Formula & Space group & Case & Theory & Remark & Result & measured \\
\hline
Al2PSb & P3m1, No. 156 & under biaxial strain of -4.5% in the (0001) plane & DFT (PBEsol) & - & softest optical mode frequency at q = 0 (negative if unstable) 57.04 1/cm & - \\
B2 TiOs & - & - & PBEsol+SOC & - & D(E) averaged from about 0.2 eV below to about 0.2 eV above EF 0.212 states/eV per atom & - \\
In2AsN & P-4m2, No. 115 & - & PET-OMAD-S (machine-learned potential) & - & cell volume per atom 21.2 Å3/atom & - \\
ZrTi3C4 & Pm-3m, No. 221 & - & DFT (PBEsol) & - & bulk modulus B 252 GPa & - \\
β-AgI & P63mc, No. 186 & P = 1 GPa & DFT (PBEsol) & - & elastic stiffness coefficient c33 52.61 GPa; elastic stiffness coefficient c44 4.69 GPa; polycrystalline Poisson's ratio ν (Hill average) 0.434; longitudinal sound velocity vl (polycrystalline) 2.793 km/s; transverse elastic wave velocity in the polycrystal 0.952 km/s; elastic-constant Debye temperature TD 100.9 K & AgI (B3, F-43m) at ambient pressure: longitudinal speed of sound = 2.28 km/s (polycrystal), transverse speed of sound = 0.86 km/s (polycrystal); AgI (P63mc) at ambient pressure: C44 = 3.73 GPa (295 K); AgI (wurtzite, P63mc) at ambient pressure: C33 = 35.4 GPa (298 K); AgI (β, P63mc) at ambient pressure: Poisson's ratio = 0.4, Debye temperature = 116 K (single crystal) \\
MgSiO3 & R-3c, No. 167 & - & DFT (PBEsol) & doubtful & hole effective mass (harmonic mean over directions) 3.018 m_e & - \\
half-Heusler ZrCoAs & - & - & HSEsol & - & theoretical lowest direct band-gap energy E_dir 2.728 eV & - \\
cubic CdSe & F-43m, No. 216 & - & DFT (PBEsol) & without LO-TO splitting & highest Γ-point phonon frequency 167 1/cm & zone-centre TO phonon = 169 cm⁻¹ (zincblende, 300 K) \\
MoSi2-type OsAl2 & - & - & DFT (PBEsol) & - & isotropic shear modulus μ (Hill approximation) 150.3 GPa; Hill-averaged Young's modulus 361.5 GPa; elastic stiffness coefficient c11 349.7 GPa; elastic stiffness coefficient c12 135.6 GPa; elastic stiffness coefficient c13 124.5 GPa; elastic stiffness coefficient c33 353.4 GPa & - \\
WNbCSi & P3m1, No. 156 & - & DFT (r2SCAN) & - & resistivity–mean free path product in the basal plane 12.62 10⁻¹⁶ Ω m²; ρ0λ along c 11.24 10⁻¹⁶ Ω m² & - \\
W2Mo & P-3m1, No. 164 & - & MACE-MPA-0 (machine-learned potential) & - & softest optical mode frequency at q = 0 (negative if unstable) 146.8 1/cm & - \\
CuAu-ordered Ga2AsSb & P-4m2, No. 115 & - & PET-OMAD-S (machine-learned potential) & without LO-TO splitting & highest Γ-point phonon frequency 237 1/cm & - \\
SrCuP & P63/mmc & - & DFT (PBEsol) & - & ρ0λ along c 213.4 10⁻¹⁶ Ω m² & - \\
Pt3Cu & P-6m2, No. 187 & - & DFT (PBEsol) & - & D(E) averaged from about 0.2 eV below to about 0.2 eV above EF 1.102 states/eV per atom; Fermi-surface average of vF 4.344 10⁵ m/s; unscreened plasma energy averaged over polarisation directions 7.415 eV; Drude ħω_p (ab-plane component) 8.138 eV; ħω_p,c 5.701 eV; directionally averaged resistivity–mean free path product 5.507 10⁻¹⁶ Ω m² & - \\
GeSiC2 & P-4m2 & - & DFT (PBEsol) & without LO-TO splitting & highest Γ-point phonon frequency 783 1/cm & - \\
ZnGeN2 & R-3m & -1.2% biaxial strain in the (0001) plane & RPBE & - & hole effective mass (harmonic mean over directions) 0.642 m_e; E_strain 4.518 meV atom⁻¹; average in-plane stress (tensile positive) -5.880 GPa & - \\
TaNbN & P4/nmm, No. 129 & - & DFT-LDA & - & ΔHf -1.12 eV per atom & - \\
CaAuP & F-43m, No. 216 & - & DFT-LDA & - & softest optical mode frequency at q = 0 (negative if unstable) 126.0 1/cm & - \\
RuCuAl2 & P4/mmm, No. 123 & - & PET-OMat-S (machine-learned potential) & without LO-TO splitting & highest Γ-point phonon frequency 413 1/cm & - \\
InBPSb & R3m & +1.5% biaxial strain in the (0001) plane & DFT (PBEsol) & - & cell volume per atom 22.0 Å3/atom & - \\
MoCo2Al & P4/mmm, No. 123 & - & SevenNet-0 (machine-learned potential) & - & softest optical mode frequency at q = 0 (negative if unstable) 64.02 1/cm & - \\
GaBP2 & P3m1, No. 156 & under biaxial strain of +3% in the (0001) plane & PBEsol+D3 & - & cell volume per atom 16.5 Å3/atom & - \\
AgSn2 & Fm-3m, No. 225 & - & DFT (r2SCAN) & - & cell volume per atom 25.4 Å3/atom & - \\
KI & Fm-3m, No. 225 & - & DFT-LDA & - & cell volume per atom 39.5 Å3/atom & volume = 44.09 Å³/atom (diffraction) \\